DFT results

With MACE-MPA-0+D3(BJ) (machine-learned potential), we obtain for Cd3H4O5 (space group P-3m1, trigonal) an isotropic shear modulus μ (Hill approximation) of 13.06 GPa, a Young's modulus E in the Hill approximation of 35.06 GPa, a second-order elastic constant C11 of 99.56 GPa, a second-order elastic constant C12 of 46.56 GPa, a second-order elastic constant C13 of 9.63 GPa and a second-order elastic constant C33 of 45.17 GPa.
Calculations on NbMnLiO4 (space group Imma, orthorhombic) with MACE-MPA-0 (machine-learned potential) (remark: not the ground state) yield an isotropic shear modulus μ (Hill approximation) of 37.76 GPa, a Young's modulus E in the Hill approximation of 98.53 GPa, a ν_VRH of 0.305, a polycrystalline longitudinal elastic wave velocity vl of 5.765 km s⁻¹, an aggregate shear-wave velocity VS of 3.055 km s⁻¹ and a Debye temperature (elastic) of 434.2 K.
Calculations on GeTiO3 (space group Pm-3m, cubic) with PBE yield an isotropic shear modulus μ (Hill approximation) of 83.64 GPa, a Young's modulus E in the Hill approximation of 217.6 GPa, a second-order elastic constant C11 of 310.5 GPa, a second-order elastic constant C12 of 117.4 GPa and a second-order elastic constant C44 of 75.99 GPa.
Calculations on In3PAs2 (space group Imm2) with GFN1-xTB (tight binding) yield an isotropic shear modulus μ (Hill approximation) of 16.54 GPa, a Young's modulus E in the Hill approximation of 45.28 GPa, a ν_VRH of 0.369, a Vickers hardness predicted by an empirical model of 2.498 GPa, a polycrystalline longitudinal elastic wave velocity vl of 3.881 km s⁻¹ and an aggregate shear-wave velocity VS of 1.769 km s⁻¹.
Calculations on In6ZnSiN8 (space group P3m1, trigonal) with GFN1-xTB (tight binding) yield an isotropic shear modulus μ (Hill approximation) of 29.02 GPa, a Young's modulus E in the Hill approximation of 77.27 GPa, a second-order elastic constant C11 of 117.3 GPa, a second-order elastic constant C12 of 58.98 GPa, a second-order elastic constant C13 of 52.02 GPa and a second-order elastic constant C33 of 126.0 GPa.
Calculations on Mg2CaSb2 (space group P-3m1, trigonal) (keeping the CaMg2Bi2 lattice) with PBEsol yield an isotropic shear modulus μ (Hill approximation) of 24.19 GPa, a Young's modulus E in the Hill approximation of 58.50 GPa, a second-order elastic constant C11 of 69.69 GPa, a second-order elastic constant C12 of 21.28 GPa and a second-order elastic constant C13 of 15.81 GPa.
Measurements on Mn (α, complex cubic, I-43m) find a shear modulus of 77.6 GPa and a Young's modulus of 200 GPa. With MEAM (force field), we obtain for manganese metal (space group Im-3m, cubic) (remark: not the ground state) an isotropic shear modulus μ (Hill approximation) of 39.73 GPa, a Young's modulus E in the Hill approximation of 108.7 GPa, a second-order elastic constant C11 of 153.6 GPa, a second-order elastic constant C12 of 127.9 GPa and a second-order elastic constant C44 of 80.76 GPa.
Calculations on AlCuTi2 (space group Pmmm, orthorhombic) with PET-MAD-S 1.6 (machine-learned potential) yield an isotropic shear modulus μ (Hill approximation) of 58.05 GPa, a Young's modulus E in the Hill approximation of 149.2 GPa, a ν_VRH of 0.285, a polycrystalline longitudinal elastic wave velocity vl of 6.095 km s⁻¹, an aggregate shear-wave velocity VS of 3.341 km s⁻¹ and a Debye temperature (elastic) of 451.0 K.
With PET-OMAD-S (machine-learned potential), we obtain for barium disilicide (space group P6/mmm, hexagonal) an isotropic shear modulus μ (Hill approximation) of 16.45 GPa, a Young's modulus E in the Hill approximation of 44.45 GPa, a second-order elastic constant C11 of 63.66 GPa, a second-order elastic constant C12 of 55.74 GPa, a second-order elastic constant C13 of 30.59 GPa and a second-order elastic constant C33 of 86.65 GPa.
Calculations on In3BaNaP4 (space group P-43m, cubic) with PBE+D4 (remark: doubtful) yield an isotropic shear modulus μ (Hill approximation) of 3.41 GPa, a Young's modulus E in the Hill approximation of 9.97 GPa, a second-order elastic constant C11 of 59.80 GPa, a second-order elastic constant C12 of 35.04 GPa, a second-order elastic constant C44 of 0.85 GPa and a ν_VRH of 0.462.
Calculations on gallium trifluoride (space group R-3c, rhombohedral) with PBEsol yield an isotropic shear modulus μ (Hill approximation) of 44.32 GPa, a Young's modulus E in the Hill approximation of 98.66 GPa, a second-order elastic constant C11 of 88.03 GPa, a second-order elastic constant C12 of -13.17 GPa and a second-order elastic constant C13 of 37.39 GPa.
With PET-OMat-S (machine-learned potential), we obtain for AgTlSe2 (space group R-3m) an isotropic shear modulus μ (Hill approximation) of 15.04 GPa, a Young's modulus E in the Hill approximation of 40.59 GPa, a structural energy difference relative to the P3m1 form of 21.63 meV atom⁻¹, a ν_VRH of 0.350, a polycrystalline longitudinal elastic wave velocity vl of 2.833 km s⁻¹ and an aggregate shear-wave velocity VS of 1.361 km s⁻¹.
With r²SCAN+rVV10, we obtain for ordered Ba2AlTa0.5Nb0.5O6 (space group I4/mmm, tetragonal) an isotropic shear modulus μ (Hill approximation) of 118.2 GPa, a Young's modulus E in the Hill approximation of 290.1 GPa, a second-order elastic constant C11 of 363.7 GPa, a second-order elastic constant C12 of 89.13 GPa and a second-order elastic constant C13 of 112.4 GPa.
Calculations on AlGaNAs (space group Pmc2_1, orthorhombic) with MACE-MPA-0 (machine-learned potential) (remark: doubtful: it relaxed to a cell whose proportions differ from the given one's by over 8%) yield an isotropic shear modulus μ (Hill approximation) of 36.02 GPa and a Young's modulus E in the Hill approximation of 95.07 GPa.
Calculations on ordered In0.4Ga0.6P (space group C2, monoclinic) with GFN1-xTB (tight binding) yield an isotropic shear modulus μ (Hill approximation) of 34.74 GPa, a Young's modulus E in the Hill approximation of 89.80 GPa, a ν_VRH of 0.292, a Vickers hardness predicted by an empirical model of 5.246 GPa, a polycrystalline longitudinal elastic wave velocity vl of 5.328 km s⁻¹ and an aggregate shear-wave velocity VS of 2.885 km s⁻¹.
Calculations on Ba2LaNbO6 (space group C2/m) with PBEsol yield an isotropic shear modulus μ (Hill approximation) of 42.91 GPa, a Young's modulus E in the Hill approximation of 116.0 GPa, a ν_VRH of 0.351, a polycrystalline longitudinal elastic wave velocity vl of 5.439 km s⁻¹ and an aggregate shear-wave velocity VS of 2.603 km s⁻¹.
With PET-MAD-S 1.6 (machine-learned potential), we obtain for GeSi3C3Sn (space group Pm, monoclinic) an isotropic shear modulus μ (Hill approximation) of 55.66 GPa and a Young's modulus E in the Hill approximation of 140.3 GPa.
With PET-OMat-S (machine-learned potential), we obtain for ordered PdSe0.75S1.25 (space group R3, rhombohedral) an isotropic shear modulus μ (Hill approximation) of 11.91 GPa, a Young's modulus E in the Hill approximation of 34.14 GPa, a second-order elastic constant C11 of 108.5 GPa, a second-order elastic constant C12 of 76.91 GPa, a second-order elastic constant C13 of 68.47 GPa and a second-order elastic constant C33 of 125.2 GPa.
With PET-OMat-S (machine-learned potential), we obtain for PbAl2GaMn2 (space group P4mm, tetragonal) an isotropic shear modulus μ (Hill approximation) of 43.91 GPa, a Young's modulus E in the Hill approximation of 110.8 GPa, a second-order elastic constant C11 of 125.6 GPa, a second-order elastic constant C12 of 66.05 GPa, a second-order elastic constant C13 of 34.06 GPa and a second-order elastic constant C33 of 176.6 GPa.
Calculations on niobium oxide arsenate (space group P4/nmm, tetragonal) with PBEsol yield an isotropic shear modulus μ (Hill approximation) of 53.50 GPa, a Young's modulus E in the Hill approximation of 137.3 GPa, a second-order elastic constant C11 of 249.5 GPa, a second-order elastic constant C12 of 61.26 GPa and a second-order elastic constant C13 of 62.20 GPa.
With PET-OMAD-S (machine-learned potential), we obtain for GaScAlN3 (space group I4mm, tetragonal) an isotropic shear modulus μ (Hill approximation) of 149.0 GPa, a Young's modulus E in the Hill approximation of 362.6 GPa, a second-order elastic constant C11 of 426.9 GPa, a second-order elastic constant C12 of 36.65 GPa, a second-order elastic constant C13 of 158.2 GPa and a second-order elastic constant C33 of 365.1 GPa.
As measured, ScAl3 (Pm-3m) has a shear modulus of 68 GPa (L1_2, 298 K), a Young's modulus of 164.2 GPa (polycrystal, ultrasonic pulse echo) and a Poisson's ratio of 0.22 (L1_2, 298 K). Calculations on L12 ScAl3 (space group Pm-3m) with PET-OMat-S (machine-learned potential) yield an isotropic shear modulus μ (Hill approximation) of 60.44 GPa, a Young's modulus E in the Hill approximation of 146.1 GPa, a second-order elastic constant C11 of 167.6 GPa, a second-order elastic constant C12 of 41.36 GPa, a second-order elastic constant C44 of 58.72 GPa and a ν_VRH of 0.208.
Calculations on AlNb4ZrN6 (space group P3m1, trigonal) with PET-OMat-S (machine-learned potential) yield an isotropic shear modulus μ (Hill approximation) of 112.7 GPa, a Young's modulus E in the Hill approximation of 295.9 GPa, a second-order elastic constant C11 of 381.1 GPa, a second-order elastic constant C12 of 171.8 GPa, a second-order elastic constant C13 of 219.1 GPa and a second-order elastic constant C33 of 397.0 GPa.
Calculations on ordered Ga0.125Sc0.875N (space group Pmm2, orthorhombic) with SevenNet-0 (machine-learned potential) yield an isotropic shear modulus μ (Hill approximation) of 49.77 GPa, a Young's modulus E in the Hill approximation of 134.0 GPa, a ν_VRH of 0.346, a polycrystalline longitudinal elastic wave velocity vl of 7.676 km s⁻¹, an aggregate shear-wave velocity VS of 3.721 km s⁻¹ and a Debye temperature (elastic) of 512.5 K.